DFT results

Compound; Symmetry; System; Functional; Remark; Result; experimental value
ordered Sn₀.₅Ge₀.₅; F222; -; SevenNet-l3i5 (machine-learned potential); -; formation energy 0.2 eV atom⁻¹; -
Pb4HgS5; I-4m2; -; MACE-MPA-0 (machine-learned potential); -; atomic volume 35 A^3/atom; -
Al₂GaLa₂As; Imm2; (001) biaxial strain, ε = +2.4%; PET-OMat-S (machine-learned potential); -; atomic volume 25 A^3/atom; -
ordered Hf₀.₅Ti₀.₅Si₀.₅Ge₀.₅O₄; I4̄m2; -; mBJ; -; hole effective mass mh* harmonically averaged over directions 3.073 m_0; -
Hg₄KAs₃; P4/mmm; -; PET-OMat-S (machine-learned potential); doubtful: it relaxed to a cell whose proportions differ from the given one's by over 8%; K0 34 GPa; -
Zn₂AsBr; R3m; +0.75% uniaxial deformation along [112̄0]; DFT (LDA); -; atomic volume 24 A^3/atom; -
InBNAs; P3m1; at a pressure of 1 GPa; rev-vdW-DF2; -; DOS within ~0.2 eV of EF 0.385 states/eV per atom; -
Sc2InAl2N5; R-3m; -; DFT-PBE; -; formation energy -1.1 eV atom⁻¹; -
MgCd2Ca2HgO6; Cm; -; SevenNet-l3i5 (machine-learned potential); -; atomic volume 16 A^3/atom; -
Cd₆S₃Se₂Te; Cm; -1.5% uniaxial deformation along [001]; DFT-PBEsol; -; "largest Se–ligand distance in the first coordination shell 2.652 Å; average lateral strain 0.573 %"; -
ordered Cd₀.₅Zn₀.₅S₀.₅Se₀.₅; P3m1; (0001) biaxial strain, ε = +0.5%; DFT (LDA); -; atomic volume 23 A^3/atom; -
Sr2SnRuO6; I4/m; -; SCAN; doubtful: the run may have ended in a false, metastable or unconverged electronic or spin state; "DOS within ~0.2 eV of EF 0.487 states/eV per atom; spin polarization P close to the Fermi level 20.87 %; largest on-site spin moment 0.433 μ_B"; -
Co₆K₂O₇; Pnnm; -; PBE+U; -; atomic volume 13 A^3/atom; -
TaPtS4; P2/m; at 2 GPa; r²SCAN+rVV10; -; DOS within ~0.2 eV of EF 0.550 states/eV per atom; -
2H-MoTe₂; -; at a pressure of 1 GPa; DFT (LDA); without LO-TO splitting; highest optical phonon frequency at Γ 294 cm-1; MoTe2 (P63/mmc) at ambient pressure: highest zone-centre phonon 290 cm⁻¹ (micro-Raman)
CdNaAsO₄; Pnma; -; DFT (r2SCAN); doubtful: it includes the strain energy of another functional's geometry; formation energy -1.6 eV atom⁻¹; -